DFT results

CaF2 (Fm-3m), on the r2SCAN structure | r2SCAN with independent particles and r2SCAN's gap | high-frequency dielectric constant ε∞: 2.24 [experimental value: electronic permittivity 2.04]
CrAs (Pnma) | rev-vdW-DF2 | μ_spin(Cr): 2.02 Bohr magnetons | μ_spin(As): 0.01 Bohr magnetons [experimental value: ordered moment 1.7 μB (MnP type, for Cr, double-helical magnetic order)]
Cs2AgVS4 (Fddd) | GGA-PBE | formation energy: -1.01 eV/atom
diamond (carbon), on the r2SCAN structure | CAM-B3LYP | calculated band gap Eg: 8.66 eV [experimental value: band gap 5.45 eV (diamond, 298 K)]
YAu3 (Pmmn) | revTPSS | formation energy: -0.69 eV/atom
Zr5Pb3 (P63/mcm) | GGA-PBEsol | a-axis lattice constant: 8.548 Å | unit-cell parameter c: 5.795 Å [experimental value: a = 8.529, c = 5.864 Å (D8_8)]
skutterudite cobalt triarsenide | r2SCAN0 | cell volume per atom: 16.9 Å³/atom [experimental value: volume 17.26 Å³/atom (diffraction)]
C14 TiCr2 (P63/mmc) | vdW-DF-cx | C33: 308 GPa | C44: 57.7 GPa | C66: 90.5 GPa
Rh2O3 (R-3c) | BLYP | calculated band gap Eg: 0.55 eV [experimental value: optical gap 1.22 eV (Rh2O3-I, corundum, indirect, weak transition near 830 nm, reflectance)]
chlorargyrite (silver chloride) | vdW-DF2 | cell volume per atom: 24.2 Å³/atom [experimental value: volume 21.33 Å³/atom (diffraction)]
GdNi (Cmcm) | revPBE+D3 | formation energy: -0.39 eV/atom [experimental value: formation enthalpy -60 kJ/mol (298 K, high temperature calorimetry)]
alpha-dysprosium | vdW-DF2 | B0: 41 GPa [experimental value: bulk modulus 38.4 GPa (298 K, isothermal)]
rock-salt indium monotelluride | revTPSS (remark: without LO-TO splitting) | top zone-centre optical mode: 88 1/cm
β-gallium oxide, on the r2SCAN+D4 structure | r²SCAN | high-frequency dielectric constant ε∞: 3.76 [experimental value: electronic permittivity 3.6 (β)]
LuCo3B2 (P6/mmm) | optB86b-vdW | a-axis lattice constant: 4.909 Å | unit-cell parameter c: 3.012 Å [experimental value: a = 4.959, c = 3.035 Å (diffraction)]
B19 TiPd (Pmma) | r2SCAN+D3 | a-axis lattice constant: 4.488 Å | cell length b: 2.801 Å | unit-cell parameter c: 4.840 Å [experimental value: a = 4.56 Å (powder, X-ray diffraction, on the paper's own axes)]